First-principles data

Calculations on Zn₂Cu₃Ni₂ in P1̄ with DFT (r2SCAN) yield a volume per atom of 11.6 Å3/atom.
With r²SCAN+rVV10, we obtain for Bi₂TlRb₃Se₆ in C2/m a convex hull distance ΔE_hull of 42 meV atom⁻¹, a cohesive energy of the solid of 3.02 eV atom⁻¹, a calculated density of 6.01 g/cm³ and a formation enthalpy with spin-orbit coupling of -0.784 eV atom⁻¹.
Calculations on Na₂CrCO₇P in P2₁/m with r²SCAN+U yield a number of 2p electrons per oxygen atom in filled states of 5.0 and an O 2p-band center vs. VBM (occupied states) of -3.32 eV.
With r²SCAN+U, we obtain for MnRbP₃O₉ in Pnma a number of 4p electrons per rubidium atom in filled states of 6.0, a Rb 4p-band center vs. VBM (occupied states) of -9.49 eV, a number of 3d electrons per manganese atom in filled states of 5.1, a Mn 3d-band center vs. VBM (occupied states) of -1.49 eV, a number of 3p electrons per phosphorus atom in filled states of 1.1 and a P 3p-band center vs. VBM (occupied states) of -6.91 eV.
With DFT (r2SCAN), we obtain for CaIrGa in Imma an ε″ (interband, 3 eV) of 8.3 and an ε″ (interband, 5 eV) of 5.9.
Calculations on C14 Laves phase Cr₂Ti with DFT (r2SCAN) yield an ε″ (interband, 0.5 eV) of 39, an ε″ (interband, 0.75 eV) of 65, an ε″ (interband, 1 eV) of 58, an ε″ (interband, 1.25 eV) of 50, an ε″ (interband, 1.5 eV) of 50 and an ε″ (interband, 2 eV) of 34.
Calculations on NiTiB in Cmcm with DFT (r2SCAN) yield an ε″ (interband, 3 eV) of 19 and an ε″ (interband, 5 eV) of 8.9.
Calculations on Ti₂Ca₃O₇ in I4/mmm with r²SCAN + spin-orbit coupling yield a r2SCAN band gap with spin-orbit coupling of 2.30 eV. In the lab, Ti2Ca3O7 (Cmc21) shows a band gap of 3.94 eV (single crystal, 300 K, optical absorption).
Calculations on ZnRh₄V₃ in Pmma with DFT (r2SCAN) yield a DOS(E_F) of 0.52 per eV per atom.
With DFT (r2SCAN), we obtain for Mo2Co3Ir3 in Amm2 a maximum spin moment within an atomic sphere of 1.53 μB.
With DFT (r2SCAN), we obtain for Sn₂Pt₉Zr in P4/mmm a number of 4d electrons per zirconium atom in filled states of 2.9, a band center ε_4d − E_F of occupied Zr states of -3.94 eV, a number of 5d electrons per platinum atom in filled states of 9.0, a band center ε_5d − E_F of occupied Pt states of -3.57 eV, a number of 5s electrons per tin atom in filled states of 1.4 and a band center ε_5s − E_F of occupied Sn states of -8.34 eV.
With r²SCAN shifted to the HSE06 gap, we obtain for InScO₃ in R3̄ a refractive index at 589 nm (E ⊥ c) of 2.05 and a refractive index for 589 nm light polarised parallel to the c-axis of 2.00.
With r²SCAN+rVV10, we obtain for Ca₄As₂Te in Fd3̄m an electron band mass of 0.54 m0.
Calculations on PdBa₄ in P2/m with r²SCAN+rVV10 (remark: metallic, and in good metals electrons carry most of the heat) yield a bulk/shear modulus ratio of 1.88, a longitudinal sound velocity of 2.09 km/s, a transverse speed of sound of 1.17 km/s, an average sound velocity of 1.30 km/s, a characteristic Debye temperature Θ of 103 K and an amorphous limit of the lattice thermal conductivity of 0.18 W/(m K).
With r²SCAN+rVV10, we obtain for SnGeS₂ in Pmn2₁ a number of 5s electrons per tin atom in filled states of 1.8, a Sn 5s-band center vs. VBM (occupied states) of -5.60 eV, a number of 5p electrons per tin atom in filled states of 1.8, a number of 4s electrons per germanium atom in filled states of 1.8, a Ge 4s-band center vs. VBM (occupied states) of -7.09 eV and a number of 4p electrons per germanium atom in filled states of 2.0.
Calculations on Zn₄Ag₃ in Immm with DFT (r2SCAN) yield an intensity reflection coefficient at 450 nm of 67 %, an intensity reflection coefficient at 550 nm of 72 %, an intensity reflection coefficient at 633 nm of 74 % and an intensity reflection coefficient at 650 nm of 75 %.